Calculated properties

| Crystal | Symmetry | Theory | Remark | Result | experimental value |
|---|---|---|---|---|---|
| Sn<sub>2</sub>Te<sub>5</sub> | #12 | HSE06 | - | calculated minimum direct band gap 0.81 eV | - |
| LiLa<sub>2</sub>MoO<sub>6</sub> | #14 | HSE06 | - | calculated minimum direct band gap 1.58 eV | - |
| ScB<sub>3</sub>O<sub>6</sub> | #5 | HSE06 | - | calculated minimum direct band gap 6.53 eV | - |
| CuAuS | #67 | HSE06 | - | calculated minimum direct band gap 2.56 eV; calculated band gap including spin-orbit coupling 2.33 eV | - |
| CaThN<sub>2</sub> | #166 | HSE06 | - | calculated minimum direct band gap 2.24 eV; calculated band gap including spin-orbit coupling 1.97 eV | - |
| CsBaI<sub>3</sub> | #62 | HSE06 | - | calculated minimum direct band gap 4.64 eV; calculated band gap including spin-orbit coupling 4.36 eV | - |
| InGa<sub>2</sub>N<sub>3</sub> | #36 | HSE06 | - | calculated minimum direct band gap 2.19 eV; ρ<sub>calc</sub> 6.52 g/cm³; decomposition energy (negative if stable) 38 meV/atom | - |
| SbBO3 | C2/c | HSE06 | - | calculated minimum direct band gap 4.77 eV; calculated band gap including spin-orbit coupling 4.73 eV | - |
| BaAl2Si2O8 | P-3 | HSE06 | - | calculated minimum direct band gap 6.92 eV | - |
| ScIn(BO3)2 | R-3 | HSE06 | - | calculated minimum direct band gap 6.29 eV; calculated band gap including spin-orbit coupling 5.98 eV | - |
| NaTbSe<sub>2</sub> | #141 | HSE06 | 4f levels left out | calculated minimum direct band gap 2.42 eV | - |
| Tl<sub>2</sub>HfSe<sub>3</sub> | #11 | HSE06 | - | calculated minimum direct band gap 1.10 eV; calculated band gap including spin-orbit coupling 0.82 eV | - |
| NaCuHf2Se5 | Cmcm | HSE06 | - | calculated minimum direct band gap 1.25 eV; calculated band gap including spin-orbit coupling 1.11 eV | - |
| chalcopyrite cadmium tin phosphide | #122 | HSE06 | - | calculated minimum direct band gap 1.14 eV | band gap = 1.17 eV (chalcopyrite) |
| MgZn3O4 | Cm | r²SCAN+rVV10 | - | calculated minimum direct band gap 1.77 eV | Mg0.25Zn0.75O (alloy, wurtzite, P63mc): band gap = 3.8 eV (film, 300 K, optical absorption) |
| SrB<sub>4</sub>S<sub>7</sub> | #31 | HSE06 | - | calculated minimum direct band gap 3.87 eV; calculated band gap including spin-orbit coupling 3.86 eV | - |
| monoclinic silver carbonate | - | HSE06 | - | calculated minimum direct band gap 2.65 eV; calculated band gap including spin-orbit coupling 1.87 eV | band gap = 2.5 eV (monoclinic) |
| Pr<sub>2</sub>BiVO<sub>8</sub> | #119 | HSE06 | 4f levels left out | calculated minimum direct band gap 3.32 eV | - |
| LiNb<sub>2</sub>O<sub>5</sub> | #63 | HSE06 | - | calculated minimum direct band gap 0.72 eV; calculated band gap including spin-orbit coupling 0.63 eV; ρ<sub>calc</sub> 4.54 g/cm³; decomposition energy (negative if stable) 44 meV/atom | - |
| Bi2SeS2 | R3m | HSE06 | - | calculated minimum direct band gap 1.13 eV | - |
| Be<sub>2</sub>SnGeP<sub>4</sub> | #82 | HSE06 | - | calculated minimum direct band gap 1.85 eV | - |
| Cd<sub>2</sub>In<sub>2</sub>S<sub>5</sub> | #160 | HSE06 | - | calculated minimum direct band gap 1.27 eV | - |
| pyrochlore thulium stannate | - | HSE06 | 4f levels left out | calculated minimum direct band gap 4.51 eV | - |
| chalcopyrite BeSiAs2 | I-42d | r²SCANh | - | calculated minimum direct band gap 1.77 eV; ρ<sub>calc</sub> 4.12 g/cm³; decomposition energy (negative if stable) -123 meV/atom | - |
| GdB<sub>2</sub>O<sub>4</sub>(OH) | #14 | HSE06 | - | calculated minimum direct band gap 6.94 eV; calculated band gap including spin-orbit coupling 6.61 eV | - |
| La<sub>2</sub>CrO<sub>6</sub> | #15 | HSE06 | - | calculated minimum direct band gap 3.30 eV; calculated band gap including spin-orbit coupling 3.29 eV | band gap = 2.39 eV (powder, diffuse reflectance absorption edge) |
| α-magnesium sulfate | - | HSE06 | - | calculated minimum direct band gap 7.87 eV | - |
| NaYI4 | P2/m, #10 | HSE06 | - | calculated minimum direct band gap 3.36 eV | - |
| AlVO<sub>3</sub> | #148 | HSE06 | - | calculated minimum direct band gap 2.51 eV | - |
| strontium gallium tantalate | #127 | HSE06 | - | calculated minimum direct band gap 3.18 eV; calculated band gap including spin-orbit coupling 3.17 eV; ρ<sub>calc</sub> 7.05 g/cm³; decomposition energy (negative if stable) 26 meV/atom | - |
| Ga6Se7 | P21/m | HSE06 | - | calculated minimum direct band gap 1.13 eV; calculated band gap including spin-orbit coupling 0.79 eV | - |
| CsNa2PS4 | I-42m | r2SCAN | - | calculated minimum direct band gap 3.07 eV | - |